DFT results

At the HSE06 level, Ti₂Si (P4/nmm, no. 129) (remark: doubtful: it includes the strain energy of another functional's geometry) shows an energy of formation of -0.66 eV/atom. At the LDA level, MgPbPAs (I2₁2₁2₁, no. 24) shows an energy of formation of -0.14 eV/atom. At the WC level, Ag₇Cu (Fmmm, no. 69) shows an energy of formation of 0.05 eV/atom. According to r2SCAN, MgPbBeSnTe4 (P2/m) has an energy of formation of -0.34 eV/atom. According to WC, LaYPd2 (Fm-3m) (remark: doubtful: it includes the strain energy of another functional's geometry) has an energy of formation of -0.76 eV/atom. According to PET-OMat-S (machine-learned potential), Nb₂SiP (P4mm, no. 99) has an energy of formation of -0.53 eV/atom. At the r2SCAN level, Ni₂CuIn (P4/mmm, no. 123) shows an energy of formation of -0.06 eV/atom. According to PBEsol, Al₄NP₂As (Pm, no. 6) has an energy of formation of -0.59 eV/atom. According to HSE06, Ni₂AgZn (P4/mmm, no. 123) has an energy of formation of 0.04 eV/atom. According to MACE-MPA-0 (machine-learned potential), IrPt (Pmma, no. 51) has an energy of formation of 0.17 eV/atom. At the HSE06 level, HfO2 (Pmn21) (remark: doubtful: it includes the strain energy of another functional's geometry) shows an energy of formation of -3.71 eV/atom. Measurements on HfO2 (P21/c) find a formation enthalpy of -1145 kJ/mol (298 K, Barin thermochemical tables). At the r2SCAN level, TaWMo2P4 (Fmm2) shows an energy of formation of -0.71 eV/atom. According to r2SCAN, Cs₂Rb₂NaAg₃S₄ (Fmm2, no. 42) has an energy of formation of -0.89 eV/atom. At the r2SCAN+rVV10 level, AuCu (I4₁/amd, no. 141) (remark: doubtful: it includes the strain energy of another functional's geometry) shows an energy of formation of -0.04 eV/atom. In the lab, AuCu (P4/mmm) shows a formation enthalpy of -18 kJ/mol (at 320 K, by liquid tin solution calorimetry). According to r2SCAN+D3(BJ)-ATM, Zr₄InN₂S (P-6m2, no. 187) has an energy of formation of -1.59 eV/atom. According to r2SCAN, Sc₆SbAs₃Se₂ (C2, no. 5) has an energy of formation of -1.64 eV/atom. At the PBEsol level, CrPb₂ (I4/mmm, no. 139) (remark: not the ground state) shows an energy of formation of 0.51 eV/atom. According to r2SCAN, Mg₄Al₃GaAs₄O₄ (P1, no. 1) has an energy of formation of -1.58 eV/atom. At the PBEsol level, CsMgAuSeS (C2/m) shows an energy of formation of -1.01 eV/atom. At the MACE-MPA-0 (machine-learned potential) level, ordered Zn₀.₂₅Cd₀.₇₅As₂ (P-3m1, no. 164) shows an energy of formation of 0.10 eV/atom. According to LDA, LuCoSi (P4/nmm, no. 129) (remark: doubtful: it includes the strain energy of another functional's geometry) has an energy of formation of -0.83 eV/atom. According to r2SCAN+rVV10, VGe2 (P6222) (remark: doubtful: it includes the strain energy of another functional's geometry) has an energy of formation of -0.18 eV/atom. At the PBEsol+D3(BJ) level, zinc silicon nitride (R-3m, no. 166) (remark: doubtful: it includes the strain energy of another functional's geometry) shows an energy of formation of -0.59 eV/atom. At the PBEsol level, TaRhIr₂ (P4/mmm, no. 123) shows an energy of formation of -0.67 eV/atom. According to SCAN+rVV10, Cu₂ZnBr₄ (I-42m, no. 121) has an energy of formation of -0.74 eV/atom. At the MACE-MPA-0+D3(BJ) (machine-learned potential) level, BaCdO₂ (P3₁21, no. 152) shows an energy of formation of -1.94 eV/atom. At the rVV10 level, Hf₂Sn₂Se₃S₅ (Cm, no. 8) shows an energy of formation of -0.98 eV/atom. At the r2SCAN level, LaPtAl4Ge2 (R-3m) shows an energy of formation of -0.77 eV/atom. According to LDA, zinc metagermanate (C2/c, no. 15) (remark: doubtful: it includes the strain energy of another functional's geometry) has an energy of formation of -1.82 eV/atom. According to LDA, TaW₄ (R-3m, no. 166) (remark: doubtful: it includes the strain energy of another functional's geometry) has an energy of formation of -0.07 eV/atom. According to rVV10, Te4AsP3Cl4 (P3m1) (remark: doubtful: it relaxed to a cell whose proportions differ from the given one's by over 8%) has an energy of formation of -0.31 eV/atom. According to HSE06, CaZnSi (I4₁md, no. 109) has an energy of formation of -0.38 eV/atom.